rhombohedral sodium niobate (R3c) was studied in PET-OMAD-S (machine-learned potential), where its shear modulus (Hill average) equals 52.71 GPa, its Young's modulus (Hill average) equals 136.5 GPa, its elastic constant C11 equals 204.1 GPa, its elastic constant C12 equals 72.60 GPa, its elastic constant C13 equals 64.01 GPa and its elastic constant C33 equals 188.7 GPa. Within MACE-MPA-0+D3(BJ) (machine-learned potential), ordered Sn₀.₂₅Si₀.₇₅O₂ (Immm) is found to have a shear modulus (Hill average) of 154.1 GPa, a Young's modulus (Hill average) of 386.5 GPa, a Poisson's ratio (Hill average) of 0.254, a longitudinal speed of sound in a polycrystal of 9.614 km/s, a transverse speed of sound in a polycrystal of 5.520 km/s and an elastic Debye temperature of 875.8 K. Within MACE-MPA-0 (machine-learned potential), Ba3ZnP2Se (P4/mmm) is found to have a shear modulus (Hill average) of 18.58 GPa, a Young's modulus (Hill average) of 48.07 GPa, an elastic constant C11 of 64.90 GPa, an elastic constant C12 of 33.68 GPa, an elastic constant C13 of 17.31 GPa and an elastic constant C33 of 82.26 GPa. Within MACE-MPA-0 (machine-learned potential), ordered W₀.₅Mo₀.₅Ru₃ (P6̄m2) is found to have a shear modulus (Hill average) of 161.8 GPa, a Young's modulus (Hill average) of 416.1 GPa, an elastic constant C11 of 539.5 GPa, an elastic constant C12 of 186.1 GPa, an elastic constant C13 of 212.1 GPa and an elastic constant C33 of 620.3 GPa. LiSr3SbO6 (R-3c) was studied in DFT-PBE, where its shear modulus (Hill average) equals 46.51 GPa, its Young's modulus (Hill average) equals 118.4 GPa, its elastic constant C11 equals 157.4 GPa, its elastic constant C12 equals 67.62 GPa and its elastic constant C13 equals 39.65 GPa. FeMn₂PtNi₄ (P4mm) was studied in MACE-MPA-0 (machine-learned potential), where its shear modulus (Hill average) equals 86.10 GPa, its Young's modulus (Hill average) equals 216.9 GPa, its elastic constant C11 equals 206.7 GPa, its elastic constant C12 equals 109.1 GPa, its elastic constant C13 equals 121.3 GPa and its elastic constant C33 equals 246.8 GPa. Within GFN1-xTB (tight binding), GeSi4 (R-3m) is found to have a shear modulus (Hill average) of 43.53 GPa, a Young's modulus (Hill average) of 111.0 GPa, an elastic constant C11 of 147.3 GPa, an elastic constant C12 of 53.86 GPa, an elastic constant C13 of 45.85 GPa and an elastic constant C33 of 154.6 GPa. Measurements on Si0.8Ge0.2 (alloy, Fd-3m) find a Young's modulus of 141 GPa (polycrystal, n-type, ball milled, spark plasma sintered, nanoindentation). β-gallium nitride was studied in Stillinger-Weber (force field), where its shear modulus (Hill average) equals 105.6 GPa, its Young's modulus (Hill average) equals 270.6 GPa, its energy relative to the wurtzite structure equals 0.00 meV/atom, its Poisson's ratio (Hill average) equals 0.281, its Vickers hardness (empirical estimate) equals 15.95 GPa and its longitudinal speed of sound in a polycrystal equals 7.567 km/s. Experimentally, it has a Knoop hardness of 1830 kgf/mm², or 17.95 GPa (zincblende). Experimentally, GaN (F-43m) has a Young's modulus of 293 GPa (film, Berkovich nanoindentation). Experimentally, GaN (P63mc) has a shear modulus of 123 GPa (isotropic average of measured elastic constants). Experimentally, GaN (wurtzite, P63mc) has a Poisson's ratio of 0.23 and a longitudinal speed of sound of 8 km/s. Within PET-OMat-S (machine-learned potential), Ba₃Cu₂As₄ (C2/m) is found to have a shear modulus (Hill average) of 23.76 GPa, a Young's modulus (Hill average) of 59.04 GPa, a Poisson's ratio (Hill average) of 0.243, a longitudinal speed of sound in a polycrystal of 3.555 km/s, a transverse speed of sound in a polycrystal of 2.072 km/s and an elastic Debye temperature of 225.4 K. 2H-Si₀.₅Ge₀.₅ was studied in GFN1-xTB (tight binding), where its shear modulus (Hill average) equals 38.12 GPa, its Young's modulus (Hill average) equals 97.92 GPa, its energy relative to the Pmm2 structure equals 26.96 meV/atom, its Poisson's ratio (Hill average) equals 0.284 and its Vickers hardness (empirical estimate) equals 5.757 GPa. Within MACE-MPA-0 (machine-learned potential), Hf₅CAs₄ (R3̄m) is found to have a shear modulus (Hill average) of 73.57 GPa, a Young's modulus (Hill average) of 188.9 GPa, an elastic constant C11 of 248.8 GPa, an elastic constant C12 of 76.40 GPa, an elastic constant C13 of 116.4 GPa and an elastic constant C33 of 195.7 GPa. Within optB88-vdW, Mg₄SnSiO₈ (F4̄3m) is found to have a shear modulus (Hill average) of 80.00 GPa, a Young's modulus (Hill average) of 203.6 GPa, an elastic constant C11 of 233.7 GPa, an elastic constant C12 of 106.8 GPa and an elastic constant C44 of 93.41 GPa. Within DFT-PBE, ordered Ta₀.₂₅Nb₀.₇₅Sb (Pmm2) (remark: doubtful) is found to have a shear modulus (Hill average) of 51.33 GPa, a Young's modulus (Hill average) of 135.9 GPa, a Poisson's ratio (Hill average) of 0.324, a longitudinal speed of sound in a polycrystal of 4.640 km/s, a transverse speed of sound in a polycrystal of 2.367 km/s and an elastic Debye temperature of 284.2 K. Hg₆S₅Se (P3m1) was studied in MACE-MPA-0 (machine-learned potential), where its shear modulus (Hill average) equals 14.38 GPa, its Young's modulus (Hill average) equals 39.08 GPa, its elastic constant C11 equals 66.23 GPa, its elastic constant C12 equals 39.90 GPa, its elastic constant C13 equals 31.13 GPa and its elastic constant C33 equals 79.45 GPa. Au₂CuSn (P2₁/m) was studied in PET-MAD-S 1.6 (machine-learned potential), where its shear modulus (Hill average) equals 15.47 GPa and its Young's modulus (Hill average) equals 43.97 GPa. Ca₂CdZn₂O₅ (R3m) was studied in MACE-MPA-0 (machine-learned potential), where its shear modulus (Hill average) equals 18.89 GPa, its Young's modulus (Hill average) equals 52.83 GPa, its elastic constant C11 equals 125.7 GPa, its elastic constant C12 equals 72.43 GPa, its elastic constant C13 equals 60.28 GPa and its elastic constant C33 equals 142.2 GPa. Within PET-OMat-S (machine-learned potential), CrCoSb₄ (P2/m) is found to have a shear modulus (Hill average) of 45.60 GPa, a Young's modulus (Hill average) of 108.4 GPa, a Poisson's ratio (Hill average) of 0.188, a longitudinal speed of sound in a polycrystal of 3.914 km/s, a transverse speed of sound in a polycrystal of 2.426 km/s and an elastic Debye temperature of 287.0 K. Li₂InPb (Fm3̄m) was studied in MACE-MPA-0 (machine-learned potential), where its shear modulus (Hill average) equals 16.28 GPa, its Young's modulus (Hill average) equals 41.19 GPa, its elastic constant C11 equals 41.07 GPa, its elastic constant C12 equals 23.22 GPa, its elastic constant C44 equals 24.34 GPa and its Poisson's ratio (Hill average) equals 0.265. Within Buckingham (force field), bronze-phase titanium dioxide is found to have a shear modulus (Hill average) of 52.57 GPa and a Young's modulus (Hill average) of 144.0 GPa. In the lab, TiO2 (P42/mnm) shows a Young's modulus of 284.2 GPa (density 4250 kg/m3, read from graph). In the lab, TiO2 (phase not stated) shows a shear modulus of 113 GPa (polycrystal, 298 K). ordered RuGe₀.₂₅Si₀.₇₅ (R3) was studied in PET-OMat-S (machine-learned potential), where its shear modulus (Hill average) equals 82.46 GPa, its Young's modulus (Hill average) equals 215.7 GPa, its elastic constant C11 equals 319.4 GPa, its elastic constant C12 equals 133.3 GPa, its elastic constant C13 equals 110.3 GPa and its elastic constant C33 equals 335.2 GPa. ordered InP₀.₅As₀.₅ (Ima2) was studied in GFN1-xTB (tight binding), where its shear modulus (Hill average) equals 18.94 GPa, its Young's modulus (Hill average) equals 51.42 GPa, its highest zone-centre vibration of the computed cell equals 328.7 cm⁻¹, its energy relative to the R3m order equals -2.206 meV/atom, its Poisson's ratio (Hill average) equals 0.357 and its Vickers hardness (empirical estimate) equals 2.861 GPa. Li₂VBiO₆ (R3) was studied in PET-OMAD-S+D3(BJ) (machine-learned potential), where its shear modulus (Hill average) equals 44.59 GPa, its Young's modulus (Hill average) equals 112.9 GPa, its elastic constant C11 equals 194.1 GPa, its elastic constant C12 equals 89.33 GPa, its elastic constant C13 equals 18.76 GPa and its elastic constant C33 equals 124.7 GPa. Within PET-OMat-S (machine-learned potential), BiCo₆InN₂ (P4/mmm) is found to have a shear modulus (Hill average) of 63.90 GPa, a Young's modulus (Hill average) of 169.8 GPa, an elastic constant C11 of 252.1 GPa, an elastic constant C12 of 117.6 GPa, an elastic constant C13 of 124.5 GPa and an elastic constant C33 of 252.2 GPa. rocksalt hafnium nitride was studied in DFT-PBEsol (remark: doubtful), where its shear modulus (Hill average) equals 172.6 GPa, its elastic constant C11 equals 656.1 GPa, its Poisson's ratio (Hill average) equals 0.254, its longitudinal speed of sound in a polycrystal equals 6.090 km/s, its transverse speed of sound in a polycrystal equals 3.496 km/s and its elastic Debye temperature equals 514.9 K. Experimentally, it has a shear modulus of 174 GPa (rock salt), a C11 of 679 GPa (rock salt), a Poisson's ratio of 0.28 (sound velocity) and a Debye temperature of 421 K (B1, calorimetric, computed per mole of metal atoms only, low-temperature specific heat).